{"compound": "orthorhombic ordered Ge₀.₅Si₀.₅O₂", "space_group": "C222₁, #20", "method": "optB88-vdW", "calculated band gap [eV]": 3.80}
{"compound": "zinc-blende gallium mononitride", "method": "GFN1-xTB (tight binding)", "remark": "without LO-TO splitting", "top optical phonon [cm-1]": 409, "measured": "highest zone-centre phonon 552 cm⁻¹"}
{"compound": "orthorhombic BaCoF₄", "space_group": "Cmc2₁, #36", "system": "biaxial ε∥ = +1%, (001) plane", "method": "r2SCAN meta-GGA", "lattice constant a [Å]": 4.228, "lattice constant b [Å]": 14.58, "lattice constant c [Å]": 5.818, "density [g/cm³]": 5.042, "mean distance to the nearest neighbour [Å]": 2.119, "shortest distance from Ba to its first shell of neighbours [Å]": 2.628, "measured": "BaCoF4 (Cmc21): a = 4.21, b = 14.628, c = 5.852 Å (diffraction, on the paper's own axes); unstrained BaCoF4 (Cmc21): density 4.98 g/cm³ (single crystal)"}
{"compound": "monoclinic Sc₂AlBN₄", "space_group": "Pm, #6", "method": "DFT-LDA", "remark": "doubtful: the gap is so narrow that the bands may be inverted", "mean electron mass [m_e]": 0.62}
{"compound": "Sc3SnGe", "space_group": "Pm-3m", "method": "PET-OMat-S (machine-learned potential)", "shear modulus (Hill average) [GPa]": 37.08, "Young's modulus (Hill average) [GPa]": 92.98, "elastic constant C11 [GPa]": 177.9, "elastic constant C12 [GPa]": 5.38, "elastic constant C44 [GPa]": 19.35, "Poisson's ratio (Hill average)": 0.254}
{"compound": "LiBaH3", "space_group": "Pm-3m", "method": "HSE06 hybrid DFT", "calculated smallest direct gap [eV]": 3.498}
{"compound": "In6Se5S", "system": "sheet, +2% uniaxial strain along a shortest lattice vector", "method": "r2SCAN meta-GGA", "energy relative to the unstrained cell [meV/atom]": 2.253, "uniaxial stress, positive in tension [N/m]": 1.021}
{"compound": "rhombohedral ordered AlAs₀.₂₅Sb₀.₇₅", "space_group": "R3m, #160", "method": "PBE+SOC", "remark": "doubtful: the gap is so narrow that the bands may be inverted", "mean electron mass [m_e]": 0.10}
{"compound": "monoclinic CoNi₃Cu₂Sn₂", "space_group": "Pm, #6", "system": "biaxial ε∥ = +1.6%, (010) plane", "method": "GGA-PBEsol", "remark": "doubtful", "largest spin moment on one atom [μB]": 0.448}
{"compound": "orthorhombic ordered In₀.₂₅Ga₀.₅Al₀.₂₅Sb", "space_group": "Pmm2, #25", "system": "biaxial ε∥ = -1.6%, (001) plane", "method": "GGA-PBEsol", "energy relative to the unstrained cell [meV/atom]": 3.886, "mean in-plane stress, positive in tension [GPa]": -1.283}
{"compound": "La2AuAl3Si3", "space_group": "Amm2", "system": "at 1 GPa", "method": "GGA-PBEsol", "density of states within about 0.2 eV of the Fermi level [states/eV per atom]": 0.522}
{"compound": "WTi3Se5Te3", "space_group": "P3m1", "method": "r2SCAN meta-GGA", "density of states within about 0.4 eV of the Fermi level [states/eV per atom]": 0.441}
{"compound": "cubic Zr₃VO₈", "space_group": "Pm-3m, #221", "system": "at p = 8 GPa", "method": "MACE-MPA-0 (machine-learned potential)", "volume [Å³/atom]": 10.6}
{"compound": "AlTaO4", "space_group": "I-4m2", "method": "PBE0@PBE", "calculated band gap [eV]": 4.80}
{"compound": "orthorhombic PbSi₃O₈", "space_group": "Cmmm, #65", "method": "GGA-PBE", "volume [Å³/atom]": 9.5}
{"compound": "ZrMo2O8", "space_group": "C2/c", "system": "+3% biaxial strain in the (010) plane, other dimensions held", "method": "GGA-PBE", "mean distance to the nearest neighbour [Å]": 1.846, "shortest distance from O to its first shell of neighbours [Å]": 1.682, "longest distance from O to its first shell of neighbours [Å]": 2.501}
{"compound": "monoclinic InGaS₃", "space_group": "C2/m, #12", "system": "biaxial ε∥ = +0.5%, (001) plane", "method": "r2SCAN meta-GGA", "mean electron mass [m_e]": 0.15}
{"compound": "trigonal AuCuSn₂", "space_group": "P-3m1, #164", "system": "+3% uniaxial deformation along [0001]", "method": "optB88-vdW", "volume [Å³/atom]": 21.9}
{"compound": "trigonal C₅Si", "space_group": "P3m1, #156", "system": "biaxial ε∥ = -0.75%, (0001) plane", "method": "GGA-PBEsol", "mean electron mass [m_e]": 0.41}
{"compound": "trigonal Pb₆S₃SeTe₂", "space_group": "P3m1, #156", "method": "PET-OMat-S (machine-learned potential)", "remark": "doubtful: it relaxed to a cell whose proportions differ from the given one's by over 8%; without LO-TO splitting", "top optical phonon [cm-1]": 230}
{"compound": "xenotime yttrium(III) phosphate", "space_group": "I4₁/amd, #141", "method": "PET-OMAD-S (machine-learned potential)", "lowest optical phonon at the zone centre (negative if imaginary) [cm⁻¹]": 109.9}
{"compound": "monoclinic Ga₂AlPAs₂", "space_group": "Pm, #6", "system": "biaxial ε∥ = -1%, (001) plane", "method": "GGA-PBEsol", "mean electron mass [m_e]": 0.17}
{"compound": "TiVO4", "space_group": "I-4m2", "system": "+0.75% biaxial strain in the (110) plane", "method": "PET-OMat-S (machine-learned potential)", "volume [Å³/atom]": 11.7}
{"compound": "hexagonal Sc₂In", "space_group": "P6₃/mmc, #194", "method": "GGA-PBE", "calculated band gap [eV]": 0.00}
{"compound": "orthorhombic BaPbHfZrO₆", "space_group": "Pmmm, #47", "system": "+2% uniaxial deformation along [010]", "method": "GGA-PBE", "remark": "doubtful", "hole mass (harmonic mean over directions) [m_e]": 1.544}
{"compound": "BaTiO3", "space_group": "Amm2", "system": "+1.5% uniaxial strain along [001]", "method": "GGA-PBE", "mean electronic relative permittivity": 5.755, "long-wavelength refractive index (mean over directions)": 2.399, "measured": "unstrained BaTiO3 (P4mm): electronic permittivity 5.8 (from n squared); unstrained BaTiO3 (orthorhombic, Amm2): refractive index 2.395 (at 589 nm, least principal value)"}
{"compound": "PdInSn", "space_group": "Amm2", "system": "on the lattice of CuInSn", "method": "GGA-PBE", "mean Fermi velocity [10⁵ m/s]": 8.194}
{"compound": "cubic WRu₂Al", "space_group": "Fm-3m, #225", "method": "GGA-PBEsol", "density of states within about 0.2 eV of the Fermi level [states/eV per atom]": 0.978, "mean Fermi velocity [10⁵ m/s]": 2.589}
{"compound": "orthorhombic CoVO₂F₂", "space_group": "Ama2, #40", "method": "PBE+U", "net moment [μB/atom]": 0.33}
{"compound": "Sn2GeSiO8", "space_group": "Pm", "method": "r2SCAN meta-GGA", "density [g/cm³]": 6.286, "mean distance to the nearest neighbour [Å]": 1.893}
{"compound": "tetragonal In₂NP", "space_group": "P-4m2, #115", "method": "DFT-LDA", "density [g/cm³]": 5.839, "mean distance to the nearest neighbour [Å]": 2.275, "lattice constant a [Å]": 3.813, "lattice constant c [Å]": 5.372, "mean distance from the In site to its 4 nearest neighbours [Å]": 2.339}
{"compound": "tetragonal ScYN₂", "space_group": "P4/mmm, #123", "system": "in the ScInN₂ lattice", "method": "GGA-PBEsol", "mean distance to the nearest neighbour [Å]": 2.277, "mean distance from the Y site to its 6 nearest neighbours [Å]": 2.286}